First-principles data

wurtzite GaP (P6$_3$mc), -1% biaxial strain in the (10-10) plane / CHGNet 0.3.0 (machine-learned potential) / volume per atom 21 A^3/atom; vs expt.: unstrained GaP (F-43m): volume 20.24 Å³/atom (diffraction)
monoclinic ordered CsAl$_{0.5}$Ga$_{0.5}$S$_2$ (C2) / GW (G0W0@PBEsol) / calculated bandgap energy 5.0 eV
rhombohedral Ta$_2$Nb$_3$V$_2$C$_7$ (R3m) / r2SCAN / electronic density of states near the Fermi level (within about 0.4 eV) 0.408 states/eV per atom
orthorhombic ordered CsCuBr$_{2.5}$I$_{0.5}$ (Fmm2) / PET-OMat-S (machine-learned potential) / frequency of the lowest Γ-point optical mode (negative values denote imaginary frequencies) 19.50 cm⁻¹